compound, space group, system, theory, remark, result, measured
MnTiO4, #31, -, r2SCAN+U, -, net magnetization 0.00 Bohr magnetons per atom, -
Cu3SF, #19, -, r2SCAN+rVV10, -, cell volume per atom 13.3 Å3/atom, -
Ge2IrO6, #60, -, DFT-r2SCAN, -, maximum local magnetic moment 0.38 μB; magnetization 0.00 T; energy of the lowest non-ferromagnetic order relative to the ferromagnetic state -11 meV per magnetic atom, -
MnFe(PO4)2, #26, -, a study of an altermagnet's splitting in HSE06 (with r2SCAN+U's k-mesh correction), from a coarse k-mesh, HSE06 mean altermagnetic band splitting 0.015 eV, -
Ti3S4F, #1, -, r2SCAN+rVV10, -, formation energy -1.98 eV atom⁻¹, -
BeMn2F6, #15, -, r2SCAN+U, -, calculated density 3.77 g/cm^3; energy relative to competing phases 45 meV atom⁻¹, -
Ta3Fe2Si, P-1, -, DFT-r2SCAN, -, cell volume per atom 14.5 Å3/atom, -
PtGaTaTe5, #8, -, r2SCAN+rVV10, -, calculated density 8.13 g/cm^3; energy relative to competing phases 52 meV atom⁻¹; cohesive energy Ec 4.13 eV atom⁻¹; DOS at the Fermi level 0.27 per eV per atom, -
Mn2Au3Sb3, P4/mmm, -, r2SCAN+rVV10, -, calculated energy gap 0.00 eV, -
Ca2Y2O5, #166, -, DFT-r2SCAN, -, net magnetization 0.00 Bohr magnetons per atom, -
Co9Si4B2, I-42m, (110) surface, DFT-r2SCAN, -, electron work function 5.00 eV, -
GdCuCr4S8, #216, (311)-oriented surface, DFT-r2SCAN, may be polar, surface energy σ 0.71 J/m^2, -
Ca6HgO8, #225, -, DFT-HSE06, -, calculated smallest valence-to-conduction band separation at the same k-point 1.85 eV, -
NiTi2NbN5, C2/m, -, DFT-r2SCAN, -, formation energy -1.11 eV atom⁻¹, -
Ag3HSe2O8, #2, -, diffusion Monte Carlo on cohesion (with LDA's fixed nodes), -, DMC atomization energy per atom 3.23 eV atom⁻¹, -
AgFeO(SeO3), #19, -, r2SCAN+U+rVV10, -, maximum local magnetic moment 3.90 μB; magnetization 0.00 T; energy of the lowest non-ferromagnetic order relative to the ferromagnetic state -108 meV per magnetic atom, -
Cr3Mo2O12, #8, -, r2SCAN+U, -, net magnetization 0.35 Bohr magnetons per atom, -
PdHfO2, R-3m, -, DFT-HSE06, -, calculated smallest valence-to-conduction band separation at the same k-point 0.46 eV, -
LuFe4B, #191, -, DFT-r2SCAN, -, cell volume per atom 12.7 Å3/atom, -
NiB3, #12, -, DFT-r2SCAN, -, calculated density 4.96 g/cm^3; energy relative to competing phases 378 meV atom⁻¹; cohesive energy Ec 5.55 eV atom⁻¹; DOS at the Fermi level 0.29 per eV per atom, -
BaIn2BiSb, #166, -, r2SCAN+rVV10, -, calculated density 6.38 g/cm^3; cohesive energy Ec 3.16 eV atom⁻¹; DOS at the Fermi level 0.00 per eV per atom, -
CrAl, #221, -, DFT-r2SCAN, -, calculated energy gap 0.00 eV, -
Co2Pt3, #164, -, DFT-r2SCAN, -, formation energy -0.07 eV atom⁻¹, -
silver hexafluorotitanate (Ag2TiF6), #136, -, DFT-r2SCAN, -, calculated density 4.51 g/cm^3; energy relative to competing phases 11 meV atom⁻¹; cohesive energy Ec 4.34 eV atom⁻¹, -
V3WN4, #187, -, DFT-r2SCAN, -, calculated density 9.12 g/cm^3; energy relative to competing phases 16 meV atom⁻¹; cohesive energy Ec 6.26 eV atom⁻¹; DOS at the Fermi level 0.31 per eV per atom, -
CsCuGaAt5, #143, -, r2SCAN+rVV10, -, net magnetization 0.00 Bohr magnetons per atom, -
SrSnNbN3, #60, -, DFT-r2SCAN, -, formation energy -0.89 eV atom⁻¹, -
Sr2Fe3PoO6, #121, -, DFT-r2SCAN, -, calculated density 4.51 g/cm^3; energy relative to competing phases 26 meV atom⁻¹; cohesive energy Ec 5.08 eV atom⁻¹, -
pyrite-type iron diselenide, -, "(211)-oriented surface, spin-paired calculation", r2SCAN+rVV10, may be polar, surface energy σ 1.37 J/m^2, -
GeRuSiO6, #4, -, DFT-r2SCAN, -, calculated energy gap 0.27 eV, -
ordered SnSe0.25S0.75, #146, -, DFT-HSE06, -, calculated smallest valence-to-conduction band separation at the same k-point 1.34 eV, "SnSe0.25S0.75 (alloy, orthorhombic, Pnma): smallest direct gap 1.2 eV (film, UV-Vis transmission)"
Sr2Ge2Si, #63, -, DFT-r2SCAN, -, energy relative to competing phases 24 meV atom⁻¹; cohesive energy Ec 3.77 eV atom⁻¹; DOS at the Fermi level 0.30 per eV per atom, -